compound  space group  theory  remark  result  measured
Rb2AgBiCl6  I4/m  r²SCAN+rVV10  -  E_f -1.60 eV/atom  -
alpha-PbSnF4  -  G0W0 from r²SCAN (with r²SCAN's spin-orbit coupling added)  -  theoretical minimum direct band gap (G0W0+SOC) 5.32 eV; theoretical G₀W₀+SOC gap difference Eg(direct) − Eg(fundamental) 0.12 eV  -
Ti2CO2  R-3m  HSE06  -  theoretical minimum direct energy gap 1.44 eV  -
YCuS2  P212121  HSE06  -  theoretical minimum direct energy gap 2.10 eV  -
Rb2Te  P-62m  HSE06  -  theoretical Eg 2.34 eV  Rb2Te (phase not stated): band gap = 3.3 eV
Cs5K2Fe2F11  Cm  r²SCAN+U  -  average volume per atom 20.3 A^3/atom  -
Cd3Mn5O12  P1  PBE  -  max. atomic moment 3.76 μ_B; spontaneous magnetization 0.05 T; magnetic energy difference ΔE = E_other − EFM (lowest-energy other order) -42 meV per magnetic atom  -
Na5(C2)(CN)(CN2)  Imm2  r2SCAN  -  crystallographic density Dx 2.06 g cm⁻³; E_compound − E_competing phases 108 meV/atom; cohesive energy of the solid 4.44 eV/atom  -
RbAu  Pm-3n  PBE  -  crystallographic density Dx 3.06 g cm⁻³; cohesive energy of the solid 2.06 eV/atom  RbAu (CsCl type, Pm-3m): density = 6.78 g/cm³
Co2BeSi2  P-3m1  r2SCAN  -  theoretical Eg 0.00 eV  -
CaMg2Sb2  P-3m1  r²SCAN+rVV10  -  theoretical Eg 1.13 eV  -
SrZrAsH  P4/nmm  PBEsol  -  E_f -0.84 eV/atom  -
ScBe2  Fd-3m  PBE  -  crystallographic density Dx 2.71 g cm⁻³; E_compound − E_competing phases 81 meV/atom; cohesive energy of the solid 3.93 eV/atom; density of states at the Fermi level 0.54 per eV per atom  -
double perovskite Cs2InSbBr6  -  HSEsol  -  average volume per atom 38.8 A^3/atom  -
RbAuS  Pnma  r²SCAN+rVV10  -  crystallographic density Dx 5.33 g cm⁻³; cohesive energy of the solid 3.39 eV/atom  -
RhSCl  F-43m  r²SCAN+rVV10  -  theoretical minimum direct energy gap 1.19 eV  -
Ca4MnTe5  R-3m  r2SCAN  -  theoretical Eg 1.65 eV  -
TaI3Br2  P6_3/mmc  r²SCAN+rVV10  without LO-TO splitting  highest phonon wavenumber at q = 0 (without LO–TO splitting) 239 1/cm  -
Zn2CrO4  Fd-3m  r²SCAN+U  -  crystallographic density Dx 5.64 g cm⁻³; E_compound − E_competing phases 134 meV/atom  -
chalcopyrite-type LiPN2  -  r²SCAN+rVV10  -  theoretical Eg 4.28 eV  -
Li4NiFe3O8  C2/m  r2SCAN  -  spontaneous magnetization 0.00 T; magnetic energy difference ΔE = E_other − EFM (lowest-energy other order) -17 meV per magnetic atom  -
CsNi8Bi8  Cmmm  r²SCAN+rVV10  -  average volume per atom 24.4 A^3/atom  -
LiBO2  I-42d  r2SCAN  -  average volume per atom 7.1 A^3/atom  LiBO2 (P21/c): volume = 9.26 Å³/atom (diffraction)
perovskite CsCaH3  Pm-3m  QSGW with the vertex  -  fundamental gap from vertex-corrected quasiparticle self-consistent GW 5.93 eV; minimum direct band gap from QSGW with vertex corrections 5.93 eV  -